Computed values

PET-OMat-S (machine-learned potential) run on In2AlCu3Ag6 (C2/m, No. 12) finished: volume = 16.9 Å³ per atom
Stillinger-Weber (force field) run on Zn4CdS2Se3 (Imm2, No. 44) finished: shear modulus (Hill average) = 33.57 GPa, Young's modulus (Hill average) = 87.15 GPa, Poisson's ratio (Hill average) = 0.298, longitudinal speed of sound in a polycrystal = 4.853 km/s, transverse speed of sound in a polycrystal = 2.603 km/s, elastic Debye temperature = 306.0 K
PBEsol run on Au5W (P-62m, No. 189), under biaxial strain of +1.2% in the (0001) plane finished: reflectance at 589 nm = 49.61 %, refractive index at 589 nm = 3.696, extinction coefficient at 589 nm = 2.700, refractive index at 193 nm = 1.210, extinction coefficient at 193 nm = 2.009
HSEsol run on AlInSc3N5 (R3m, No. 160) finished: calculated smallest direct gap = 2.772 eV
r2SCAN run on CuAg9 (C2/m, No. 12), +1% [001] uniaxial strain finished: lattice constant a = 20.11 Å, lattice constant b = 2.869 Å, lattice constant c = 5.889 Å, density = 10.22 g/cm³, mean distance to the nearest neighbour = 2.813 Å, shortest distance from Ag to its first shell of neighbours = 2.763 Å
MACE-MPA-0 (machine-learned potential) run on InPd2Mn (I4/mmm, No. 139) (remark: doubtful: it relaxed to a cell whose proportions differ from the given one's by over 8%) finished: lowest optical phonon at the zone centre (negative if imaginary) = 107.6 cm⁻¹
r2SCAN run on UAgSn (P63/mmc) finished: net magnetic moment = 1.04 μB per atom
PBEsol run on ZrHf2N (P4/nmm) finished: density = 11.36 g/cm³, mean distance to the nearest neighbour = 2.426 Å, lattice constant a = 3.222 Å, lattice constant c = 13.02 Å, mean distance from the Hf site to its first shell of neighbours = 3.002 Å
r2SCAN run on HfSi4C4Sn (Cm, No. 8), under biaxial strain of +1.5% in the (001) plane finished: energy relative to the unstrained cell = 5.633 meV/atom, mean in-plane stress, positive in tension = 4.298 GPa
rev-vdW-DF2 run on In2S3 (indium sulfide) (Pnma, No. 62) finished: volume = 25.5 Å³ per atom [lab value: In2S3 (R-3c): volume 21.83 Å³/atom (diffraction)]
HSE06 run on monoclinic TaBiBa2O6, -1.5% [010] uniaxial strain finished: lattice constant a = 10.46 Å, lattice constant b = 5.947 Å, lattice constant c = 6.131 Å, density = 8.108 g/cm³, mean distance to the nearest neighbour = 2.166 Å, shortest distance from Ta to its first shell of neighbours = 1.989 Å
HSE06 run on GaTi2N (P6_3/mmc, No. 194), ε = +2.25% along [0001], all other strain components zero finished: density of states within about 0.2 eV of the Fermi level = 0.304 states/eV per atom, energy relative to the unstrained cell = 5.775 meV/atom, uniaxial stress, positive in tension = 6.606 GPa
PBEsol run on NbSrO3 (P6_3mc, No. 186), pressurized to 15 GPa (remark: doubtful: the k-mesh, or the interpolation on it, may be too coarse) finished: density of states within about 0.2 eV of the Fermi level = 0.135 states/eV per atom
r2SCAN run on Hg2Cs2Br2I3Cl (Pm, No. 6), +1.6% [001] uniaxial strain (remark: doubtful: the cell may not be fully relaxed) finished: longest distance from I to its first shell of neighbours = 2.788 Å
r2SCAN run on TiNiAl6 (C2/m), C2/m order with 50% unlike pairs finished: lattice constant a = 9.040 Å, lattice constant b = 3.917 Å, lattice constant c = 7.245 Å, density = 3.764 g/cm³, mean distance to the nearest neighbour = 2.617 Å
r2SCAN run on GaAlZn4O7 (P6_3/mmc, No. 194), under biaxial strain of -1.5% in the (0001) plane finished: mean electron effective mass = 0.25 electron masses
r2SCAN run on RuFeNi4 (Pmmm) finished: net magnetic moment = 0.86 μB per atom
r2SCAN run on Ga2Al2NP3 (P3m1) finished: calculated band gap = 0.58 eV
r2SCAN run on AgGdOSe (P4/nmm, No. 129), under biaxial strain of +1.5% in the (001) plane finished: net magnetic moment = 1.75 μB per atom
PBEsol run on BeSiN2 (beryllium silicon nitride) (Pmn2_1, No. 31) finished: volume = 8.5 Å³ per atom [lab value: BeSiN2 (Pna21): volume 8.36 Å³/atom (diffraction)]
PBEsol run on CsKCd2As2 (P3m1) finished: formation energy = -0.31 eV per atom
r2SCAN+rVV10 run on Co2Pt2GeSi3 (Pm, No. 6), [001], [010] shear strain component = +5.4% finished: density of states within about 0.2 eV of the Fermi level = 0.207 states/eV per atom
HSE06 run on CdAuKS2 (P2/c, No. 13), -0.5% [100] uniaxial strain finished: volume = 27.0 Å³ per atom
PBEsol run on TaPd3Si5 (Imm2), on the lattice of TaNi3Si5 finished: calculated band gap = 0.00 eV